| compound | space group | system | method | remark | result | lab value |
|---|---|---|---|---|---|---|
| tetragonal ZnBe4C5N10 | P42/mmc, no. 131 | - | r2SCANh, of the electrons alone, at long wavelengths | - | double refraction 0.259; refr. index 1.654 | - |
| hexagonal Cd3Ag | P63/mmc, no. 194 | (30-31) facet | r²SCAN | - | E_vac − EF 4.17 eV | - |
| CuSi2P3 | Cc | - | r²SCAN | - | cell volume per atom 17.8 Å³/atom | - |
| trigonal Cu12SrBaO8 | P3121, no. 152 | - | r2SCAN+U | - | magnetic moment per atom 0.00 μ_B/atom | - |
| CaMgFe3Si3N8 | P-4 | - | r²SCAN | the magnetic order is undecided | magnetic moment per atom 0.00 μ_B/atom | - |
| KHI2 | P21/c | gap: HSE06, wavelength: 589, thickness: 500 | r2SCAN with independent particles and HSE06's gap, at long wavelengths | - | static refractive index in the independent-particle approximation 1.79; zero-frequency birefringence at the independent-particle level 0.318 | - |
| bixbyite lutetia | - | temperature: 300 | r²SCAN | - | lattice thermal conductivity along [001] at room temperature obtained by solving the BTE with r2SCAN force constants 13.79 W/m-K | thermal conductivity = 12.2 W/(m K) (bixbyite, 298 K, undoped) |
| orthorhombic PbBa3Te4 | Pmmm, no. 47 | - | r2SCAN+rVV10 | - | magnetic moment per atom 0.00 μ_B/atom | - |
| orthorhombic W3Ta2Si10 | Cccm, no. 66 | - | HSE06 | - | computed band gap 0.00 eV | - |
| triclinic Sm2B4O9 | P-1, no. 2 | - | HSE06 | - | κph at room temperature along the most thermally conductive direction, from the BTE at the HSE06 level 5.36 W/m-K | - |
| orthorhombic iron disilicide | - | - | DD-r2SCANH | - | computed band gap 1.21 eV | band gap = 0.81 eV (beta (orthorhombic), single crystal, 4 K, optical transmission) |
| rhombohedral BiRh3NiY4Te3 | R3m, no. 160 | (21-31) facet, without spin polarization | r2SCAN+rVV10 | - | surface formation energy 1.34 J m⁻² | - |
| Sc2BeBSe | P-6m2 | (10-13) surface | r²SCAN | - | surface formation energy 1.40 J m⁻² | - |
| tetragonal Ga4ZnN5 | I-4, no. 82 | - | r²SCAN | - | E_f -0.40 eV/atom | - |
| monoclinic NbV3O20P4 | Pm, no. 6 | - | r2SCAN+U | - | cell volume per atom 12.2 Å³/atom | - |
| hexagonal lanthanum oxysulfide | - | - | r2SCAN+rVV10 | - | bulk modulus K 108 GPa | - |
| triclinic Ga7InO12 | P-1, no. 2 | - | HSE06 | - | magnetic moment per atom 0.00 μ_B/atom | - |
| orthorhombic In6Hg3P7Se2 | Imm2, no. 44 | - | r2SCAN+rVV10 | - | cell volume per atom 26.1 Å³/atom | - |
| orthorhombic WRhO4 | Cmmm, no. 65 | - | r2SCAN+U | - | maximum atomic magnetic moment μ_max 0.46 μ_B; saturation magnetization 0.00 T; FM stabilisation energy against the most favourable competing order -22 meV per magnetic atom | - |
| orthorhombic Mg2TeS | Pna21, no. 33 | - | r2SCAN+rVV10 | - | cell volume per atom 27.4 Å³/atom | - |
| SnS | Pnma | - | HSE06+D3 | - | computed minimum vertical gap between the valence and conduction bands 1.17 eV; density ρ 5.47 g cm⁻³; energy relative to competing phases 9 meV per atom | smallest direct gap = 1.5 eV (orthorhombic alpha), density = 5.08 g/cm³ (288 to 298 K) |
| Ag2MgGeTe4 | I-4 | - | HSE06+D3 | - | E_f -0.28 eV/atom | - |
| Be2VBO6 | C2 | temperature: 300, grain: 20 | Boltzmann equation in the hybrid HSE06 | - | direction-averaged lattice thermal conductivity κ_lat at room temperature from the HSE06 phonon BTE 22.48 W/m-K; lattice contribution to the thermal conductivity at room temperature, minimized over direction (Boltzmann equation, HSE06 hybrid functional) 18.61 W/m-K; ratio of largest to smallest principal lattice thermal conductivity at room temperature from the phonon Boltzmann equation at the HSE06 level 1.39; avg. phonon linewidth/frequency (300 K, BTE, HSE06) 0.93 %; κC/(κP + κC) at room temperature (phonon BTE, HSE06) 1.07 %; average lattice thermal conductivity at room temperature for a grain size of 20 nm (HSE06) 7.1 W/m-K | - |
| orthorhombic GaCd2AsS2 | Pmn21, no. 31 | - | HSE06 | - | computed minimum vertical gap between the valence and conduction bands 1.20 eV; computed band gap with SOC 1.16 eV | - |